Simulation summary

* Rb2Co3MnF12 (R-3m): PBE+U a 7.319 angstrom, length of lattice vector c 18.48 angstrom
* orthorhombic In3P2As (Imm2, #44): PBE+D4 (remark: without LO-TO splitting) highest optical phonon frequency at Γ 325 cm-1
* hexagonal Ag9InSn2 (P-6m2, #187), -1.2% biaxial strain in the (11-20) plane: GGA-PBE a 3.086 angstrom, length of lattice vector c 28.47 angstrom, density 9.206 g/cc, average nearest-neighbor distance ⟨d_NN⟩ 2.932 angstrom, minimum first-shell distance around Ag 2.889 angstrom, longest Ag–X distance (X = first-shell neighbor) 3.164 angstrom
* orthorhombic strontium dichloride (Pnnm, #58), on the lattice of CaCl2: GW (G0W0 from PBE) computed lowest direct bandgap 8.117 eV; vs expt.: unstrained SrCl2 (Fm-3m): band gap 7.5 eV (Cl K and L2)